According to r²SCAN+D4, a two-dimensional (2D) nanosheet of ordered AlSe0.5S0.5 (parallel bilayer, Se-on-Al stacking) has an E_vac − E_VBM of 6.05 eV.

According to PET-OMat-S (machine-learned potential), a two-dimensional (2D) nanosheet of B2CTe (remark: doubtful: it includes the strain energy of another functional's geometry) has a heat of formation of 0.72 eV atom⁻¹.

At the MACE-MPA-0 (machine-learned potential) level, ordered Si0.5Sn0.25Ge0.25 (Pmm2, no. 25) ((1,1) superlattice) shows a cell volume per atom of 24.6 Å³ per atom.

At the PBE+D3(BJ) level, a two-dimensional (2D) nanosheet of ordered In0.5Ga0.5S (parallel bilayer, S-on-Ga stacking) (remark: doubtful) shows an E_vac − E_VBM of 5.78 eV.

According to LDA, VGeSe4 (P-3m1, no. 164) ((1,1) superlattice) has a spin polarization around the Fermi energy of 13.07 % and a max. atomic spin moment m_s of 0.517 μ_B.

At the PBEsol level, ordered In0.5Ga0.25Al0.25As (Pmm2, no. 25) shows a calculated E_g of 0.22 eV.

According to PBEsol, NiVPt (P4/nmm, no. 129) ((1,1) superlattice) has an electronic density of states near the Fermi level (within about 0.4 eV) of 1.131 states/eV per atom, a spin polarization around the Fermi energy of 25.48 % and a max. atomic spin moment m_s of 0.438 μ_B.

According to PBEsol, NaBiTeSe (P3m1, no. 156) ((1,1) superlattice) has a CBM effective mass of 0.53 m0.

At the PBEsol level, cristobalite-like boron orthophosphate shows a mass density of 2.738 g/cm³, an average nearest-neighbor distance of 1.478 Å, a unit-cell parameter a of 4.385 Å, a c-axis lattice parameter of 6.674 Å and an average distance between B and its 4 nearest neighbours of 1.466 Å. Measurements on it find a density of 2.804 g/cm³ (tetragonal, X-ray density, grown by chemical transport) and a = 4.33 Å (powder, X-ray diffraction).

At the PET-MAD-S 1.6 (machine-learned potential) level, TaNbCN (P321, no. 150) ((1,1) superlattice) shows a C44 of 169.3 GPa and a highest Gamma-point phonon wavenumber of the calculated cell of 768.0 1/cm.

At the HSE06@PBE level, a sheet of GaSe shows a calculated E_g of 2.86 eV.

According to TPSS, NbMoAs2 (P2_1/m, no. 11) (remark: doubtful: it includes the strain energy of another functional's geometry) has a heat of formation of -0.43 eV atom⁻¹.

At the r2SCAN level, cubic caesium lead bromide shows a directionally averaged hole effective mass (harmonic mean) of 0.178 m0. Experiment gives CsPbBr3 (Pnma) a hole mass of 0.26 m_e (angle-resolved photoelectron spectroscopy).

At the HSE06@PBE level, a two-dimensional (2D) nanosheet of ordered GaSe0.5S0.5 (2L, θ = 180°, S atop Se) shows a calculated E_g^dir of 2.733 eV.

At the PBE level, K2TeCl6 (Fm-3m) (remark: doubtful: it includes the strain energy of another functional's geometry) shows a heat of formation of -1.22 eV atom⁻¹.

At the SevenNet-0 (machine-learned potential) level, ordered Sc0.5Al0.25Ga0.25N (P4/mmm, no. 123) ((1,1) superlattice) shows a C44 of 137.9 GPa.

According to MS2, tetragonal AISe (remark: doubtful: it includes the strain energy of another functional's geometry) has a heat of formation of -0.37 eV atom⁻¹. In experiments on it, the formation enthalpy is -0.6265 eV/atom.

According to LDA, Cd2MnNiS4 (P3m1, no. 156) ((2,2) superlattice) has a calculated E_g of 0.00 eV.

According to MACE-MPA-0 (machine-learned potential), cubic perovskite lanthanum titanium trioxide has a cell volume per atom of 12.4 Å³ per atom. In experiments on it, the volume is 12.05 Å³/atom (diffraction).

According to rev-vdW-DF2, ordered W0.5Mo0.5SeS (P3m1, no. 156) ((4,4) superlattice) has a heat of formation of -0.81 eV atom⁻¹.

According to LDA, a two-dimensional (2D) nanosheet of NiBr2 (nickel dibromide) (180°-twisted bilayer, Br-on-Br stacking) has a conduction band minimum below the vacuum level of 5.54 eV.

According to PBE, MnCoPtNi (Pmmm, no. 47) has a unit-cell parameter a of 3.687 Å, a b of 3.697 Å, a c-axis lattice parameter of 3.720 Å, a mass density of 12.04 g/cm³, an average nearest-neighbor distance of 2.611 Å and an average distance between Mn and its 12 nearest neighbours of 2.617 Å.

At the MACE-MPA-0 (machine-learned potential) level, YFeNi3Pt (P-6m2, no. 187) shows a cell volume per atom of 14.9 Å³ per atom.

At the PBE+D3(BJ) level, a two-dimensional (2D) nanosheet of HfSSe (parallel bilayer, S-on-Se stacking) shows a calculated E_g of 0.60 eV.